Task: estimate the PBE+rVV10L result for NaW7 (P-4m2, no. 115).
Answer: calculated bandgap energy 0.0 eV

Q: What does rev-vdW-DF2 give for the (001) surface of PdNiSi2 (P21/m) (11.7 Å film)?
A: The calculated bandgap energy is 0.0 eV.

Task: estimate the optB88-vdW result for the (001) surface of MnP-type PdGe (Pnma) (9.3 Å film).
Answer: calculated bandgap energy 0.0 eV

Task: estimate the GGA-PBE result for the (010) surface of GaAlSb2 (Cm) (5.6 Å film).
Answer: calculated bandgap energy 0.0 eV

Q: What does HSE give for CsRbZrF6 (P3m1, no. 156)?
A: The calculated bandgap energy is 9.3 eV.

Q: What does PBE+D3(BJ) give for a two-dimensional structure of NiSePS2 (C2, no. 5) (thickness 1 layer)?
A: The calculated bandgap energy is 0.0 eV.

Task: estimate the GLLB-SC result for wurtzite GaAs(11-20) surface (P63mc, no. 186) (4.0 Å thick layer).
Answer: calculated bandgap energy 3.0 eV
As measured, bulk GaAs (cubic, F-43m) has a band gap of 1.35 eV.

Q: What does vdW-DF-cx give for a two-dimensional structure of Cu2WS4 (P-42m, no. 111) (3L)?
A: The calculated bandgap energy is 1.4 eV.
In the lab, Cu2WS4 (I-42m) shows an optical gap of 2.1 eV (roughly, at an unstated temperature, by diffuse reflectance, on a powder).

Q: What does HSE06@PBE give for a sheet of Bi2Te2S (R-3m) (1 layer)?
A: The calculated bandgap energy is 1.5 eV.
Experimentally, bulk Bi2Te2S (R-3m) has a band gap of 0.22 eV (polycrystal, from the Seebeck coefficient against temperature).

Q: What does HSE06@PBE give for β-AlGaO3(100) surface (5.9 Å thick layer)?
A: The calculated bandgap energy is 5.0 eV.
Measurements on AlGaO3 (alloy, R-3c) find a band gap of 6.45 eV (film, XPS energy-loss onset).

Task: estimate the GGA-PBE result for ordered Hf0.5Zr0.5O2 (P21, no. 4).
Answer: calculated bandgap energy 3.8 eV

Task: estimate the HSE result for a two-dimensional structure of BiSb3Se2Te4 (Cm, no. 8) (thickness 1 layer).
Answer: calculated bandgap energy 1.1 eV

Q: What does HSE06@PBE give for GeSi2(001) surface (C2/m, no. 12) (22.5-Å-thick slab passivated with hydrogen)?
A: The calculated bandgap energy is 1.2 eV.

Task: estimate the LDA result for the (001) surface of MoSi (P213) (7.3 Å film).
Answer: calculated bandgap energy 0.0 eV

Task: estimate the r²SCAN+D3(BJ) result for SnSSe (Cm, no. 8).
Answer: calculated bandgap energy 1.0 eV
As measured, SnSSe (alloy, P-3m1) has a band gap of 1.59 eV (nanostructure, diffuse reflectance).

Q: What does GW (G0W0@PBEsol) give for cubic Na3SbSe4?
A: The calculated bandgap energy is 2.1 eV.

Q: What does HSE06@PBE give for LiSrSbS3(010) surface (P21/c, no. 14) (12.4 Å thick layer)?
A: The calculated bandgap energy is 2.0 eV.

Q: What does LDA give for the (11-20) surface of InGaAlAs3 (P3m1) (8.3 Å film)?
A: The calculated bandgap energy is 1.1 eV.

Task: estimate the HSE06@PBE result for InAlO3 (C2/m, no. 12).
Answer: calculated bandgap energy 4.0 eV

Q: What does HSE06@PBE give for Li2PtF6(001) surface (P42/mnm, no. 136) (18.3 Å thick layer)?
A: The calculated bandgap energy is 4.6 eV.

Task: estimate the MS2 result for SnGeSi4(100) surface (Imm2, no. 44) (8.1-Å-thick slab passivated with hydrogen).
Answer: calculated bandgap energy 1.3 eV

Task: estimate the GGA-PBE result for the (010) surface of Pt3S2Se4 (Cm) (3.7 Å film).
Answer: calculated bandgap energy 0.2 eV

Task: estimate the r²SCAN result for SnIn(010) surface (C2/m, no. 12) (10.1 Å thick layer).
Answer: calculated bandgap energy 0.0 eV
Experiment gives bulk SnIn (phase not stated) a band gap of 0 eV (a metal, no gap).

Q: What does GGA-PBE give for the (110) surface of Mn2CoAu (P4/mmm) (6.3 Å film) (remark: not the ground state)?
A: The calculated bandgap energy is 0.0 eV.